Computed values

Compound, Symmetry, Functional, Volume per atom [Å³/atom], observed
Tl2CdGeTe4, I-42m, r2SCAN+rVV10, 32, "volume = 31.08 Å³/atom (175 K, diffraction)"